Computed values

* trigonal NiAu<sub>2</sub>InSn (P3m1), P = 1.5 GPa: DFT (PBE) mean density of states in a window of roughly ±0.2 eV centred on E<sub>F</sub> 0.415 states/eV per atom
* CsFeMnO4 (Cm): PBE+U net magnetic moment μ 0.00 μB/atom
* hexagonal SiGe (P6<sub>3</sub>mc), at the lattice parameters of SiSn: DFT (PBE) (remark: doubtful) Hill shear modulus 35.89 GPa, modulus of elasticity (Hill average) 63.87 GPa, c<sub>11</sub> 69.27 GPa, c<sub>12</sub> -6.54 GPa, c<sub>13</sub> -10.56 GPa, c<sub>33</sub> 73.75 GPa
* rhombohedral calcium cyanamide (CaCN<sub>2</sub>) (R-3m), ε_[11-20] = -2.4%, uniaxial: PET-OMat-S (machine-learned potential) V/N 14.7 A^3/atom [experiment: unstrained CaCN2 (R-3m): volume 14.54 Å³/atom (diffraction)]
* trigonal HfZrTiN<sub>3</sub> (P3m1), biaxial ε<sub>∥</sub> = +0.8%, (0001) plane: WC mean density of states in a window of roughly ±0.4 eV centred on E<sub>F</sub> 0.357 states/eV per atom
* Cd5S3SeTe (Imm2): HSE06+D3(BJ) theoretical electronic band gap 1.40 eV
* monoclinic Ti<sub>2</sub>VPtSi<sub>4</sub> (Pm), P = 4 GPa: PW91 mean density of states in a window of roughly ±0.2 eV centred on E<sub>F</sub> 0.495 states/eV per atom
* orthorhombic CdHgZnTe<sub>3</sub> (Imm2), (001) biaxial strain, ε<sub>∥</sub> = +3%, ε<sub>⊥</sub> = 0: Stillinger-Weber (force field) E(ε) − E(0) 17.80 meV atom⁻¹, half-trace of the in-plane stress tensor (compression negative) 2.827 GPa